Simulation summary

zirconium trisulphide in #11, (001) plane strained biaxially by -2.4%; HSE06+D3(BJ); calculated band gap Eg: 1.61 eV [experiment: unstrained ZrS3 (monoclinic, P21/m): optical gap 2.17 eV (single crystal, optical transmission)]
Al3AgIr2Zr3 in #189; DFT (PBEsol); lowest zone-centre optic mode frequency (negative when imaginary): 108.2 cm-1
In5GaP2Bi4 in C2, on the lattice of In5GaAs2Bi4; DFT (r2SCAN); density of states within about 0.4 eV of the Fermi energy: 0.082 states/eV per atom
Y2ScAlN4 in Pmmm; DFT (r2SCAN); average volume per atom: 12.6 Å3/atom
YSH in #187, +1.6% (11-20) biaxial strain, out-of-plane dimension fixed; hybrid DFT (HSE06); calculated band gap Eg: 2.63 eV
AlB4N5 in #82, at 2 GPa; DFT (PBEsol); lowest zone-centre optic mode frequency (negative when imaginary): 452.2 cm-1; lattice thermal conductivity at 300 K, averaged over x, y and z: 192.1 W/m·K; 300 K lattice thermal conductivity (LTC) transverse to the c axis: 192.4 W/m·K; c-axis κ_lat at 300 K: 191.6 W/m·K; directionally averaged lattice thermal conductivity at 300 K without isotope scattering: 207.6 W/m·K
InCuNiPd in #119; HSE12; average volume per atom: 14.2 Å3/atom
RbKNa2S2 in P4mm; DFT (r2SCAN); one-third of the trace of the high-frequency dielectric tensor: 3.274; long-wavelength index of refraction (isotropic average): 1.809; signed birefringence (nε − nω): 0.007
TiSeTe in #186; DFT (r2SCAN); density of states within about 0.2 eV of the Fermi energy: 0.390 states/eV per atom
Mg2LaPd2 in I4/mmm; DFT (PBEsol); density of states within about 0.2 eV of the Fermi energy: 0.468 states/eV per atom; Hill shear modulus: 19.21 GPa; polycrystalline Young's modulus (Hill): 53.15 GPa; C11: 94.82 GPa; C12: 63.45 GPa; C13: 63.09 GPa
GaCuRhCa2 in #44, at 1.5 GPa; PET-OMat-S (machine-learned potential) (remark: without LO-TO splitting); highest phonon wavenumber at q = 0 (without LO–TO splitting): 225 cm-1
Zn3MnTe4 in #111, (110) plane strained biaxially by -1.6%; DFT-LDA; largest on-site spin moment: 4.635 μ_B
PtAuAl2 in Fm-3m; DFT (r2SCAN); average volume per atom: 15.1 Å3/atom
Co5W in #189; PET-OMat-S (machine-learned potential); E_f: 0.02 eV per atom
ordered Ba0.75Ca0.25Te in #65, (001) plane strained biaxially by -2%; DFT-LDA; strain energy Es: 7.096 meV/atom; average in-plane stress (tensile positive): -1.486 GPa
manganese distannide in #140; MS2; total magnetic moment per atom: 0.88 Bohr magnetons per atom
MoWZrN2 in #9; SG4; E_f: -0.77 eV per atom
SnCd2Ti in #123; DFT-LDA; E_f: -0.14 eV per atom
CuLa2Si in #38; DFT (PBEsol) (remark: doubtful); electron-phonon resistivity at 300 K: 158.3 μΩ-cm
silver tantalate in #167; DFT (r2SCAN); E_f: -2.23 eV per atom
SiTe2 in I-42d; DFT-LDA (remark: doubtful: it relaxed to a cell whose proportions differ from the given one's by over 8%); average volume per atom: 30.4 Å3/atom
ScZr3Sn2 in P-4m2; hybrid DFT (HSE06); density of states within about 0.2 eV of the Fermi energy: 0.687 states/eV per atom
BeSrBaAs2 in #36; DFT (r2SCAN); average volume per atom: 29.0 Å3/atom
B4P3Sb in #156, uniaxially strained by +0.5% along [1-100]; DFT (r2SCAN); average strain perpendicular to the loading direction: -0.048 %
TaHfSi in Fmmm; PET-OMAD-S (machine-learned potential); Hill shear modulus: 95.27 GPa; polycrystalline Young's modulus (Hill): 238.8 GPa; νH: 0.253; longitudinal sound velocity vl (polycrystalline): 4.760 km s⁻¹; vt (polycrystal): 2.737 km s⁻¹; θD from the mean sound velocity: 352.9 K
PdPtFeTa in #119; EAM (force field) (remark: doubtful: it relaxed to a cell whose proportions differ from the given one's by over 8%); average volume per atom: 14.6 Å3/atom
Ba6InGaO10 in I-42m; hybrid DFT (HSE06); calculated band gap Eg: 0.00 eV
stannous oxide in #29; DFT-LDA (remark: without LO-TO splitting); highest phonon wavenumber at q = 0 (without LO–TO splitting): 511 cm-1
nickel monosilicide in #12; DFT (PBEsol) (remark: without LO-TO splitting); highest phonon wavenumber at q = 0 (without LO–TO splitting): 398 cm-1 [experiment: NiSi (Pnma): highest zone-centre phonon 398 cm⁻¹ (film, Raman scattering at room temperature)]
SnHg2SiAs4 in #121; hybrid DFT (HSE06); density of states within about 0.2 eV of the Fermi energy: 0.019 states/eV per atom; Hill shear modulus: 29.79 GPa; polycrystalline Young's modulus (Hill): 76.97 GPa; C11: 85.22 GPa; C12: 48.96 GPa; C13: 48.55 GPa
K2Rb3CsAs2 in #156, at 3 GPa; hybrid DFT (HSE06); calculated minimum direct energy gap: 1.006 eV
Ru2AlB2 in #127; r²SCAN+SOC; density of states within about 0.2 eV of the Fermi energy: 0.394 states/eV per atom